First-principles data

We ran DFT (r2SCAN) on B2 ScAl (Pm-3m) and found that its magnetic moment is 0.00 μB/atom.

When RbSrCl3 (Pnma) is calculated with hybrid DFT (HSE06), the calculated band gap is 6.69 eV.

We ran DFT (r2SCAN) on the Ti4Re3Pd(201) surface (P4/mmm) and found that its work function is 4.55 eV.

We ran r2SCAN+rVV10 on the Ba2CaB2N4(01-12) surface (R-3m) (remark: may be polar) and found that its surface energy is 1.17 J/m2.

We ran DFT (r2SCAN) on Zr2Pt2N (P-3m1) and found that its shear modulus is 55 GPa and its Young's modulus is 148 GPa.

Experiment gives GeS (Pnma) a volume of 20.48 Å³/atom (diffraction). When π-GeS (P213) is calculated with r2SCAN+rVV10, the volume is 21.4 Å³/atom.

We ran DFT (r2SCAN) on CoOs2Au2Al4 (I4/mmm) and found that its volume is 14.0 Å³/atom.

We ran DFT (r2SCAN) on Zr32WAl15C16 (P63/mmc) (remark: the magnetic order is undecided) and found that its largest atomic moment is 0.06 μB, its magnetisation is 0.01 T and its size of the spin polarisation at Fermi level is 2 %.